| Compound | Symmetry | System | Theory | Calculated electronic band gap [eV] | lab value |
|---|---|---|---|---|---|
| tetragonal Cu2 Ga1 In1 Se4 | No. 82 | -3% (001) biaxial strain | PBE | 0.00 | - |
| β-Zr<sub>2</sub>N<sub>2</sub>S | - | - | HSE06@PBE | 1.68 | Zr2N2S (P63/mmc): optical gap 2.9 eV (film, nanostructure, 99 nm, ellipsometry) |